Simulation summary

Within HSE06@PBE, In3Ga5Se6S2 (No. 156) ((0001) biaxial strain, ε∥ = +2%, ε⊥ = 0) is found to have a calculated band gap Eg of 1.12 eV. ScBP2 (No. 164) (uniaxial strain ε = -1.5% along [0001]) was studied in PBE+D3(BJ), where its average transverse strain equals 0.312 %. Within SevenNet-l3i5 (machine-learned potential), normal spinel zinc orthostannate is found to have a formation energy from the elements of -1.41 eV atom⁻¹. Within DFT (PBE), K2O6IBr (No. 8) (remark: doubtful: it includes the strain energy of another functional's geometry) is found to have a formation energy from the elements of -0.67 eV atom⁻¹. Within HSE06@PBE, Sn2Ge4Se3Te3 (No. 8) is found to have a calculated smallest valence-to-conduction band gap at the same k-point of 0.442 eV. half-Heusler YNiBi (No. 216) was studied in MACE-MPA-0 (machine-learned potential), where its arithmetic mean of the Voigt and Reuss shear moduli equals 51.53 GPa, its VRH-averaged elastic modulus E equals 131.4 GPa, its elastic modulus C11 equals 175.7 GPa, its elastic modulus C12 equals 58.45 GPa, its elastic modulus C44 equals 47.27 GPa and its Hill-averaged Poisson ratio equals 0.275. Nb3B4 (Immm) (-1% biaxial strain in the (001) plane) was studied in PET-OMAD-S (machine-learned potential), where its strain energy per atom equals 3.468 meV/atom and its ⟨σ∥⟩ (tension positive) equals -5.454 GPa. Within PBEsol+D3, delafossite copper indium oxide ((11-20) biaxial strain, ε∥ = +1.6%, ε⊥ = 0) is found to have a lowest q = 0 optical phonon frequency ν_opt (minus sign if imaginary) of 115.5 cm⁻¹. Within DFT (PBE), In3AsSb2 (No. 44) (uniaxial strain ε = +1.5% along [100]) is found to have a lowest q = 0 optical phonon frequency ν_opt (minus sign if imaginary) of 40.35 cm⁻¹. zinc-blende ZnSe (No. 216) was studied in DFT (PBEsol) (remark: without LO-TO splitting), where its highest phonon wavenumber at q = 0 (without LO–TO splitting) equals 211 cm⁻¹. When it is measured, the highest zone-centre phonon is 205 cm⁻¹ (zinc blende, powder, 300 K, Raman scattering). Within GFN1-xTB (tight binding), SiGe (No. 119) is found to have an average volume per atom of 17.9 Å3/atom. AuCu2Sn3 (P-3m1) was studied in PET-OMat-S (machine-learned potential), where its average volume per atom equals 20.8 Å3/atom. Within DFT-LDA, TiZr2O6 (No. 71) is found to have a longest Ti bond length in the first coordination shell of 2.115 Å. GaAl2 (P-3m1) (+3% shear strain between [1-100] and [0001]) was studied in DFT-LDA, where its density of states within about 0.2 eV of the Fermi energy equals 0.381 states/eV per atom. Within r2SCAN meta-GGA, Mg3ZnO4 (No. 221) (shear strain of +2.25% between the [001] and [110] directions) is found to have a calculated smallest valence-to-conduction band gap at the same k-point of 4.198 eV. Within PBE+D3(BJ), LiIn (No. 221) (remark: without LO-TO splitting) is found to have a highest phonon wavenumber at q = 0 (without LO–TO splitting) of 313 cm⁻¹. Within PBE+D3(BJ), WMoS2Se2 (No. 156) (uniaxial strain ε = +2% along [11-20]) is found to have an average transverse strain of -0.356 %. CoNi2Si6 (Immm) (+2% uniaxial strain along [010]) was studied in r2SCAN meta-GGA, where its longest Co bond length in the first coordination shell equals 2.306 Å and its average transverse strain equals -0.741 %. Within DFT (PBEsol), Pd3Fe (No. 12) (in the unit cell of Ni3Fe) is found to have a mean nearest-neighbour (NN) spacing of 2.432 Å and a mean distance d_avg of the 12 nearest atoms from the Pd site of 2.468 Å. rhombohedral bismuth ferrite (No. 161) (at 8 GPa) was studied in DFT (PBE), where its net magnetization equals 0.00 μ_B/atom. As measured, BiFeO3 (perovskite) has a saturation moment per atom of 0.01 μB (in a saturating field, 5 K, weak ferromagnetism of canted antiferromagnet, epitaxial film, SQUID magnetometry). hcp ruthenium (under biaxial strain of -1.5% in the (10-10) plane) was studied in r2SCAN meta-GGA, where its calculated band gap Eg equals 0.00 eV. As measured, unstrained Ru (P63/mmc) has a band gap of 0 eV (a metal, no gap). Zn2Cl3Br (No. 156) was studied in PET-MAD-S 1.6+D3(BJ) (machine-learned potential), where its elastic modulus C44 equals 6.58 GPa. Pb2FeTaO6 (lead iron tantalate) (No. 225) (spin-polarized, FM) was studied in vdW-DF, where its net magnetization equals 0.50 μ_B/atom. MoNbSe4 (No. 187) (under biaxial strain of +1.6% in the (0001) plane) was studied in GFN1-xTB (tight binding), where its average volume per atom equals 19.3 Å3/atom.